hexagonal ordered W0.75Mo0.25S2 (space group P-6m2, no. 187), P substituting for S (PS) (site 1 of 4), substituted fraction x = 1/24
functional: r²SCAN
computed widest gap near the Fermi level: 0.371 eV
computed gap between filled and empty levels: 0.000 eV
measured: W0.75Mo0.25S2 (alloy, P63/mmc): optical gap = 1.9 eV (1 layer, reflectance contrast at room temperature)